Relaxed structures from a DFT study of Er on Pb's site in PbZrO3 (Pbam)

They can include metastable forms and reference structures, such as a clean host or a free molecule. Learned potentials proposed many of the starting structures, and made any amorphous part.

A periodic cell (1 Er, 48 O, 15 Pb and 16 Zr atoms, net moment 1 μB), relaxed in DD-RSH-CAM:
80
Lattice="-5.9157 0 8.2202 5.9157 0 8.2202 0 11.8259 0" pbc="T T T"
O -0.137 8.969 1.839
O 0.317 2.692 2.003
O -0.073 5.801 2.033
Zr -1.388 7.309 2.034
Zr 1.437 4.414 2.123
O -0.063 0.025 2.5
Er 1.04 1.415 4.073
O -1.279 1.857 4.095
O 1.797 3.647 4.098
Pb -1.854 4.264 4.102
Pb 1.664 7.08 4.109
O -1.61 7.591 4.102
O 1.258 10.124 4.101
Pb -1.086 10.294 4.124
O -0.05 0.036 5.688
O 2.725 0.257 5.812
O 2.915 5.957 5.796
O -3.011 0.068 6.033
O -3.041 5.997 5.954
Zr -1.554 1.448 6.142
Zr 4.349 1.443 6.149
Zr 1.45 4.405 6.073
Zr 1.56 10.38 6.122
O 0.297 2.711 6.207
O -2.699 3.153 6.232
O -0.054 5.815 6.166
Zr -1.374 7.305 6.174
Zr -4.385 10.43 6.163
O 3.265 3.161 6.333
O -3.143 8.794 6.321
O -0.152 8.985 6.346
O 2.903 8.914 6.404
Pb -4.078 7.581 8.121
O -1.223 1.377 8.201
O 4.703 1.375 8.222
Pb -4.783 1.623 8.217
Pb 1.139 1.639 8.202
Pb -1.8 4.336 8.217
Pb 4.105 4.338 8.209
O 1.745 4.495 8.169
O -1.769 7.213 8.208
O 4.153 7.209 8.21
Pb -1.121 10.123 8.238
Pb 4.786 10.108 8.188
O -4.692 10.657 8.242
O 1.206 10.664 8.175
O -4.165 4.49 8.257
Pb 1.85 7.572 8.291
O -0.1 8.924 9.946
O -3.01 8.914 10.03
O -2.62 3.186 10.117
O 2.797 8.818 10.066
O 0.259 2.776 10.167
O 3.224 3.156 10.178
Zr 1.412 4.511 10.229
Zr -1.568 1.427 10.27
Zr 4.35 1.438 10.273
O -0.073 5.845 10.27
Zr -1.422 7.372 10.309
Zr -4.369 10.369 10.3
Zr 1.532 10.415 10.258
O 2.878 0.084 10.378
O 2.863 6.005 10.457
O -0.169 11.714 10.497
O -3.218 0.278 10.621
O -3.005 5.953 10.636
Pb 1.116 1.73 12.314
O -1.275 1.814 12.319
O 1.62 4.17 12.32
Pb -1.76 4.25 12.27
O -1.341 7.718 12.32
O 1.248 10.068 12.317
Pb -1.097 10.301 12.328
Pb 1.908 7.47 12.367
O -0.146 11.728 14.139
Zr -1.418 7.363 14.33
Zr 1.413 4.5 14.413
O -0.034 5.878 14.369
O 0.253 2.784 14.479
O -0.106 8.932 14.688

A periodic cell (48 O, 16 Pb and 16 Zr atoms), relaxed in DD-RSH-CAM:
80
Lattice="-5.9157 0 8.2202 5.9157 0 8.2202 0 11.8259 0" pbc="T T T"
O -0.004 0.004 1.785
Zr 1.419 4.492 2.022
Zr -1.423 7.356 2.022
O 0.18 2.87 2.149
O -0.024 5.9 2.171
O -0.171 8.955 2.154
Pb -1.824 4.376 3.902
Pb 1.836 7.484 3.943
O -1.253 1.491 4.102
Pb 1.13 1.843 4.092
O 1.667 4.186 4.113
O -1.679 7.648 4.112
Pb -1.132 9.992 4.104
O 1.259 10.346 4.101
O 2.985 5.887 5.866
O -2.994 5.954 5.874
Zr -1.525 1.433 6.139
Zr 4.35 1.436 6.126
O 0.199 2.843 6.096
O 0 5.92 6.145
O -0.198 8.99 6.082
Zr -4.351 10.411 6.126
Zr 1.527 10.416 6.137
O -2.995 0.045 6.246
O 3.185 3.098 6.171
Zr 1.395 4.5 6.181
Zr -1.399 7.335 6.179
O -3.189 8.746 6.173
O 2.76 8.759 6.247
O 2.998 11.793 6.239
O -2.769 3.076 6.252
O -0.004 0.001 6.462
Pb 4.81 10.309 8.044
Pb -4.814 1.541 8.06
O -1.292 1.752 8.218
O 4.603 1.76 8.208
Pb -1.815 4.087 8.18
Pb 4.107 4.103 8.208
O 1.745 4.409 8.216
O -4.211 4.455 8.212
O -1.743 7.428 8.213
O 4.211 7.385 8.21
Pb -4.107 7.741 8.205
Pb 1.81 7.758 8.171
O -4.609 10.079 8.207
O 1.291 10.079 8.215
Pb 1.089 1.509 8.316
Pb -1.084 10.367 8.286
O -0.003 0.004 9.911
O 2.908 0.044 10.189
O -2.756 3.094 10.222
Zr 1.399 4.51 10.244
Zr -1.407 7.342 10.242
O 2.759 8.748 10.219
O -2.925 11.807 10.189
Zr -1.565 1.445 10.29
Zr 4.394 1.391 10.27
O 0.25 2.794 10.273
O 3.204 3.116 10.259
O -0.009 5.917 10.312
O -3.195 8.731 10.256
O -0.24 9.034 10.29
Zr -4.398 10.443 10.27
Zr 1.559 10.391 10.288
O 2.967 5.89 10.592
O -2.978 5.951 10.592
O -1.213 1.484 12.32
Pb 1.169 1.834 12.316
O 1.63 4.163 12.314
O -1.649 7.676 12.318
Pb -1.168 10.009 12.309
O 1.216 10.362 12.32
Pb -1.892 4.442 12.395
Pb 1.887 7.405 12.398
O -0.004 5.916 14.274
O 0.238 2.798 14.367
Zr 1.444 4.511 14.381
Zr -1.442 7.321 14.383
O -0.247 9.04 14.36
O -0.002 0.008 14.735
